| formula | space group | case | method | remark | result | measured |
|---|---|---|---|---|---|---|
| Mo2B | P-31m | fixed Mo2C cell | r2SCAN | - | calculated energy gap 0.00 eV | unstrained Mo2B (I4/mcm): band gap = 0 eV (a metal, no gap) |
| CrB | Cmcm | - | LDA | - | V/N 7.9 Å^3/atom | volume = 8.50 Å³/atom (diffraction) |
| Hg3BeS4 | P-43m | - | PBEsol | - | electron effective mass m* 0.09 m_0 | - |
| NiCoHf2Si2Ge2 | Pm | ordering with Pm symmetry, 50% of pairs unlike | PBEsol | - | V/N 14.3 Å^3/atom | - |
| CoTa3 | Cmcm | - | HSE06 | - | calculated energy gap 0.00 eV | - |
| Ni3Rh | Pmmn | - | PBEsol | - | DOS within ~0.2 eV of EF 1.423 states/eV per atom; spin polarisation near the Fermi level -61.10 %; Hill shear modulus 84.80 GPa; VRH-averaged elastic modulus E 227.3 GPa; highest spin moment of any atom 0.804 μB; Voigt-Reuss-Hill Poisson ratio ν_VRH 0.341 | - |
| In4BP5 | I-4m2 | - | MACE-MPA-0 (machine-learned potential) | without LO-TO splitting | highest phonon wavenumber at q = 0 (without LO–TO splitting) 435 1/cm | - |
| Cu3FeC6N6 | P-31m | (11-20) biaxial strain, ε = -1.5% | PET-OMat-S (machine-learned potential) | - | strain-induced change in total energy 1.107 meV/atom; average in-plane stress (σxx + σyy)/2 (tensile > 0) -0.574 GPa | - |
| ReWNb2S8 | Pmm2 | fixed Nb2WReSe8 cell | N12 | - | total magnetic moment per atom 0.00 μB/atom | - |
| Pb2Sn2MgS5 | R3m | at 6 GPa | r2SCAN | - | (V − V0)/V0 -7.956 % | - |
| InCs2Cl5 | P4/mmm | under uniaxial strain of +0.5% in the [100] direction | PBEsol | - | calculated min. direct gap 2.924 eV | - |
| YLaSiN2O2 | P3m1 | fixed LaYCN2O2 cell | LDA | - | electron effective mass m* 0.38 m_0 | - |